Calculations on Ba3SiO3 [Cmcm] with DFT-r2SCAN yield a heat of formation of -2.52 eV atom⁻¹. Calculations on ZrReP [P-62m] with DFT-r2SCAN yield a heat of formation of -0.95 eV atom⁻¹. Calculations on NiAlSi [I4/mmm] with DFT-r2SCAN yield a heat of formation of -0.40 eV atom⁻¹. With r²SCAN+rVV10, we obtain for NaMgN [P4/nmm] a heat of formation of -0.48 eV atom⁻¹. With DFT-r2SCAN, we obtain for Pd3AuSn2Sb6 [R-3] a heat of formation of -0.24 eV atom⁻¹. With DFT-PBE, we obtain for NiPd2Pt [I4/mmm] a heat of formation of 0.00 eV atom⁻¹. Calculations on AgInS2 (silver indium sulfide) [R-3m] with r²SCAN+rVV10 yield a heat of formation of -0.55 eV atom⁻¹. With DFT-r2SCAN, we obtain for YCo3 [R-3m] a heat of formation of -0.09 eV atom⁻¹. With DFT-r2SCAN, we obtain for orthorhombic rhenium dioxide a heat of formation of -1.64 eV atom⁻¹. Experimentally, it has a formation enthalpy of -445.2 kJ/mol (at 298 K, by a solid-electrolyte electrochemical cell). Calculations on CsCoBr3 [P63/mmc] with r²SCAN+U+rVV10 yield a heat of formation of -1.28 eV atom⁻¹. Calculations on TiTaNb [I4mm] with DFT-PBE yield a heat of formation of 0.06 eV atom⁻¹. With HSEsol, we obtain for KAcSiS4 [P21/m] a heat of formation of -1.66 eV atom⁻¹. Calculations on LaMg3Sb3 [R3m] with r²SCAN+rVV10 yield a heat of formation of -0.77 eV atom⁻¹. Calculations on tetragonal LiYO2 [I4_1/amd] with DFT-PBE yield a heat of formation of -2.91 eV atom⁻¹. Calculations on LiRhAs [P63/mmc] with DFT-r2SCAN yield a heat of formation of -0.53 eV atom⁻¹. With DFT-r2SCAN, we obtain for Mo3Ni3BP2 [P-62m] a heat of formation of -0.42 eV atom⁻¹. With r²SCAN+U, we obtain for CrReO3F3 [P1] a heat of formation of -2.32 eV atom⁻¹. Calculations on InPO4·H2O [P-1] with DFT-PBE yield a heat of formation of -1.68 eV atom⁻¹. With DFT-r2SCAN, we obtain for Zr5ZnSb3 [P6_3/mcm] a heat of formation of -0.81 eV atom⁻¹. With DFT-r2SCAN, we obtain for CaCdZnN2 [P3m1] a heat of formation of -0.34 eV atom⁻¹. With DFT-r2SCAN, we obtain for Gd3Al2C2N2 [R-3m] a heat of formation of -1.03 eV atom⁻¹. Calculations on CsCuZrSe3 [Cmcm] with r²SCAN+rVV10 yield a heat of formation of -1.35 eV atom⁻¹. With DFT-r2SCAN, we obtain for BaUS3 [Pnma] a heat of formation of -2.13 eV atom⁻¹. Calculations on Ni2Ga2O5 [C2/m] with DFT-r2SCAN yield a heat of formation of -1.67 eV atom⁻¹.